r²SCAN gives the point defect Al(Si) (site 5 of 11) in PbSi₁₁ (P3m1, No. 156) (1 in 44) a density of states within about 0.4 eV of the Fermi energy of 0.064 states/eV per atom.
PET-OMat-S (machine-learned potential) predicts that Cl substituting for Te (site 3 of 3) in Sb4S3Te3 (P1) (1 in 9) (remark: doubtful: it includes the strain energy of another functional's geometry) has a ΔE_sub of -0.89 eV.
PBE predicts that a (11-20) slab of CoNi₂Si₆ (P-3m1, No. 164) (3.8 Å film) has an average nearest-neighbor distance ⟨dNN⟩ of 2.303 Å, a slab thickness between the outermost nuclei of 2.110 Å and a shortest interatomic distance d_min of 2.282 Å.
LDA gives the point defect Sᵢ⁰ in sodium bismuth disulfide (NaBiS₂) (R-3m, No. 166) (28-atom cell, from the pure elements) (remark: doubtful: it includes the strain energy of another functional's geometry) a ΔEf of 0.97 eV.
r²SCAN+D3(BJ) gives a 2D sheet of CNH₆F (R3m, No. 160) (1 layer) a calculated minimum direct band gap of 6.045 eV.
MS2 gives a (0001) slab of magnesia (MgO) (about 11 Å thick) a valence band maximum below the vacuum level of 5.65 eV.
PET-OMat-S (machine-learned potential) predicts that YTiGe (P4/nmm) has a cell volume per atom of 21.1 Å3/atom. Measurements on YTiGe (P4/nmm) find a volume of 20.85 Å³/atom (diffraction).
HSE06 predicts that a (110) slab of ordered Sc₀.₅Al₀.₅N (P4/mmm, No. 123) (8.7 Å film) has a calculated minimum direct band gap of 2.457 eV.